With DFT-PBEsol, we obtain for the (010) surface plane of brookite titania (slab thickness = 4.6 Å) a VBM depth below vacuum of 7.97 eV. Experiment gives TiO2 (anatase, I41/amd) an ionisation energy of 7.3 eV (valence band maximum relative to vacuum).
With DFT-r2SCAN, we obtain for the (100) surface plane of Li<sub>2</sub>BaGeS<sub>4</sub> (space group I-42m, #121) (slab thickness = 13.4 Å) a VBM depth below vacuum of 6.35 eV.
Calculations on the (100) surface plane of GeSi<sub>3</sub> (space group Pmn2<sub>1</sub>, #31) (11.6-Å-thick slab passivated with hydrogen) with HSE06@PBE yield a VBM depth below vacuum of 4.92 eV.
Calculations on a (110) film of InSb (about 9 Å thick) with SCAN yield a VBM depth below vacuum of 4.70 eV.
With DFT-PBE, we obtain for the (010) surface plane of mohite (dicopper tin trisulfide) (slab thickness = 17.5 Å) a VBM depth below vacuum of 4.93 eV. In experiments on Cu2SnS3 (Cc), the ionisation energy is 5.18 eV (powder, photoemission yield spectroscopy).
With DFT-HSE06, we obtain for the (11-20) surface plane of ZnCdS<sub>2</sub> (space group R3m, #160) (slab thickness = 5.9 Å) a VBM depth below vacuum of 6.73 eV.
Calculations on an ultrathin sheet of Ga<sub>8</sub>Se<sub>5</sub>S<sub>3</sub> with HSE06@PBE (remark: doubtful) yield a VBM depth below vacuum of 6.51 eV.
With HSEsol, we obtain for the (11-20) surface plane of Zn<sub>3</sub>MgO<sub>4</sub> (space group R3m, #160) (slab thickness = 6.4 Å) a VBM depth below vacuum of 6.83 eV.
With DFT-PBEsol, we obtain for the (0001) surface plane of trigonal tellurium (space group P3<sub>1</sub>21, #152) (slab thickness = 5.9 Å) a VBM depth below vacuum of 5.39 eV. Measurements on Te (P3121) find an ionisation energy of 4.9 eV (photoemission threshold).
Calculations on the (110) surface plane of zinc-blende cadmium(II) oxide (slab thickness = 7.1 Å) with DFT (LDA) yield a VBM depth below vacuum of 6.07 eV.
With optB88-vdW, we obtain for the (0001) surface plane of stannic oxide (space group P3<sub>2</sub>21, #154) (slab thickness = 6.4 Å) (remark: doubtful: this method may have relaxed the cell to another structure than the given one) a VBM depth below vacuum of 7.02 eV. In the lab, SnO2 (P42/mnm) shows an ionisation energy of 8.6 eV.
With r2SCANh, we obtain for the (010) surface plane of hafnium orthosilicate (space group Cmmm, #65) (slab thickness = 6.5 Å) a VBM depth below vacuum of 8.25 eV.